[optB86b-vdW] BaMgCu2P2 in P-3m1, -0.5% biaxial strain in the (11-20) plane: density of states within about 0.2 eV of the Fermi level = 0.110 states/eV per atom
[DFT-r2SCAN] half-Heusler FeVSb: lattice constant a = 5.752 Å, density = 7.977 g/cm³, mean distance to the nearest neighbour = 2.491 Å, mean distance from V to its 4 nearest neighbours = 2.491 Å [measured: a = 5.826 Å (polycrystal, 300 K, powder XRD)]
[HSEsol] double perovskite AlLiK2H6: calculated smallest direct gap = 3.893 eV
[DFT-PBEsol] Fe2BaPAs in No. 107, -1.5% uniaxial strain along [100] (remark: without LO-TO splitting): top optical phonon = 430 cm⁻¹